DFT results

Formula; Space group; Case; Functional; Remark; Result; measured
C5 W1 Zr4; R-3m, no. 166; +1.2% uniaxial strain along [0001]; DFT-PBEsol; -; "lattice constant a 3.240 Å; lattice constant c 40.33 Å; density 8.275 g/cm³; mean distance to the nearest neighbour 2.286 Å; shortest distance from W to its first shell of neighbours 2.217 Å; longest distance from W to its first shell of neighbours 2.217 Å"; -
B2 Ir1 Mn1 P2; P1, no. 1; at 4 GPa; DFT-PBEsol; doubtful: the cells may differ in a second way, such as a distortion that only some of them made, so their differences needn't come from the stated change; volume 11.1 Å³ per atom; -
PtS2; P-3m1; -; GFN1-xTB (tight binding); without LO-TO splitting; highest zone-center phonon 257 cm⁻¹; PtS2 (P-3m1): highest zone-centre phonon 343 cm⁻¹ (film, Raman)
ordered CdSe0.5Te0.5; P-4m2, no. 115; -; SevenNet-l3i5 (machine-learned potential); -; "shear modulus (Hill average) 12.38 GPa; Young's modulus (Hill average) 33.42 GPa; energy relative to the P3m1 structure -7.48 meV/atom; Poisson's ratio (Hill average) 0.350; longitudinal speed of sound in a polycrystal 3.144 km/s; transverse speed of sound in a polycrystal 1.512 km/s"; -
Mg1 O3 Sn1; Pnma, no. 62; -; DFT-PBEsol; -; "lattice constant a 5.408 Å; lattice constant b 7.741 Å; lattice constant c 5.277 Å; density 5.743 g/cm³; mean distance to the nearest neighbour 2.041 Å"; -
Cd5 S5 Se1 Zn1; P2, no. 3; -; Stillinger-Weber (force field); -; bulk modulus 62 GPa; -
B2 ScRu; -; -; TPSS; -; volume 16.3 Å³ per atom; volume 16.43 Å³/atom (diffraction)
Pb4Nb2O9; P-3m1; at 4 GPa; SCAN; -; volume 15.2 Å³ per atom; -